Cd3Hg3S2Te4 [Pm]; PET-OMat-S+D3(BJ) (machine-learned potential); bulk modulus B: 43 GPa
magnesium cadmium zinc sulfide (Mg$_4$CdZnS$_6$) [P2/m, No. 10], external pressure of 4 GPa; DFT-r2SCAN; hole effective mass (harmonic mean over directions): 0.758 m₀
intermetallic ScMnCu$_2$ [P4/mmm, No. 123]; DFT-PBEsol; μ$_{orb}$ of the most magnetic element: 0.028 μB
lithium vanadium oxide (Li$_7$VO$_6$) [R3, No. 146]; rVV10 (remark: doubtful); average electron effective mass: 2.12 m₀
gold bismuth telluride (AuBiTe) [C2/c, No. 15]; DFT-r2SCAN; ΔH$_f$: -0.1 eV/atom
intermetallic Ir$_7$RhNi$_2$ [P3m1, No. 156], -3% strain applied along the [0001] axis; MACE-MPA-0 (machine-learned potential); elastic strain energy: 13.80 meV/atom; uniaxial stress (tension positive): -10.84 GPa
CoNiAl6 [R3m]; EAM (force field); bulk modulus B: 70 GPa
InGa6Sb4As3 [R3m]; PET-OMat-S (machine-learned potential); bulk modulus B: 46 GPa
SbPS [P4/nmm]; HSE06+D3(BJ); calculated band gap: 0.0 eV
intermetallic CrMnPt$_6$ [P4/mmm, No. 123], (110) plane strained biaxially by +2%, remaining dimensions unchanged; DFT-r2SCAN; total magnetic moment per atom: 1.0 μ_B/atom
C$_{12}$H$_{16}$Cl$_4$N$_2$O$_6$Pt [P$\bar{1}$, No. 2]; optB88-vdW; calculated band gap: 1.3 eV
HfTi2Se6 [P-31m], P-31m order with 67% unlike pairs; r2SCAN+D3(BJ); electronic density of states near the Fermi level (within about 0.4 eV): 0.238 states/eV per atom
Pb$_2$STe [C2/m, No. 12]; SevenNet-l3i5 (machine-learned potential); bulk modulus B: 42 GPa
silver tricyanomethanide (AgC$_4$N$_3$) [Ima2, No. 46], external pressure of 6 GPa; r2SCAN+D3(BJ) (remark: doubtful); average electron effective mass: 2.25 m₀
titanium niobium tin arsenide (TiNbSn$_2$As$_2$) [P4mm, No. 99]; DFT-HSE06 (remark: without LO-TO splitting); top zone-centre optical mode: 294 cm-1
hafnium diselenide (HfSe$_2$) [R$\bar{3}$m, No. 166]; HSE06+D3(BJ); calculated lowest direct band-gap energy E$_{dir}$: 2.215 eV; vs measured: HfSe2 (1T, P-3m1): smallest direct gap 2.02 eV (reflectivity)